Calculated properties

| Formula | Space group | System | Functional | Remark | Result | experimental value |
|---|---|---|---|---|---|---|
| monoclinic Sn2Cu3Ni3 | #6 | - | GGA-PBE | - | cell length a 5.363 Å; unit cell dimension b 4.318 Å; c-axis length 5.409 Å; D_calc 9.147 g/cm³; mean nearest-neighbor separation 2.579 Å; angle β between the conventional lattice vectors a and c 118.9 ° | - |
| hexagonal MoLa2N2O2 | #187 | at 20 GPa | revPBE | doubtful | magnetic moment per atom 0.16 μB/atom | - |
| BaPbTi2O6 | Pmm2 | - | GGA-PBEsol | - | minimum optical phonon frequency ω_min at the Γ point (imaginary modes negative) -40.83 1/cm; average ε_∞ 6.775; n_∞ (orientational average) 2.603 | - |
| GeSSe | - | sheet, uniaxially strained in-plane by -2.4%, normal to a shortest lattice vector | LDA | - | total energy per atom referenced to zero strain 2.379 meV atom⁻¹; uniaxial stress (tension positive) -1.090 N/m | - |
| MgScGaO4 | R3m | - | GGA-PBEsol | - | hole conductivity effective mass (directional harmonic mean) 1.450 m0 | - |
| vacancy-ordered double perovskite rubidium hexabromostannate(IV) | - | lattice parameters set to Cs2SnBr6 values | PBE0@PBE | - | calculated band gap 3.12 eV | - |
| rhombohedral GeSi6C7 | #160 | +1% strain applied along the [11-20] axis | HSE06+D3(BJ) | - | calculated E_g (direct) 4.082 eV | - |
| orthorhombic SiTiN2F2 | #65 | - | PBE+D3(BJ) | - | cell volume per atom 11.0 Å³/atom | - |
| ScN | P63mc | on the lattice of InN | SevenNet-l3i5 (machine-learned potential) | - | single-crystal elastic constant C44 49.60 GPa; Hill-averaged Poisson ratio 0.299; longitudinal wave velocity of the polycrystalline aggregate 7.115 km/s; polycrystalline shear wave velocity 3.812 km/s; Debye temperature from elastic constants 501.8 K | unstrained ScN (Fm-3m): Debye temperature 721 K |
| Mo2S3Se | - | sheet, -1.2% equibiaxial in-plane strain | LDA | doubtful | electron affinity (EA) 4.54 eV | - |
| tetragonal CuW | #129 | lattice parameters set to TiCu values | GGA-PBE | - | electronic density of states near the Fermi level (within about 0.2 eV) 0.669 states/eV per atom; average v_F 3.580 10⁵ m/s | - |
| InBAs2 | R3m | - | LDA | - | ΔE_f 0.27 eV/atom | - |
| BeZnSe2 | P3m1 | +1.5% shear strain between [0001] and [11-20] | PET-OMat-S+D3(BJ) (machine-learned potential) | - | minimum optical phonon frequency ω_min at the Γ point (imaginary modes negative) 70.15 1/cm | - |
| Sr2ZrRuO6 | P4/mmm | -1% uniaxial strain along [001] | SevenNet-l3i5 (machine-learned potential) | - | total energy per atom referenced to zero strain 1.103 meV atom⁻¹; uniaxial stress (+ tensile, − compressive) -2.599 GPa | - |
| WTaTe4 | - | sheet | GGA-PBEsol | - | work function Φ 4.92 eV | - |
| L10 CoPt | P4/mmm | at 3 GPa | r²SCAN | - | magnetic moment per atom 1.21 μB/atom | CoPt (P4/mmm) at ambient pressure: net moment 1.2 μB/atom |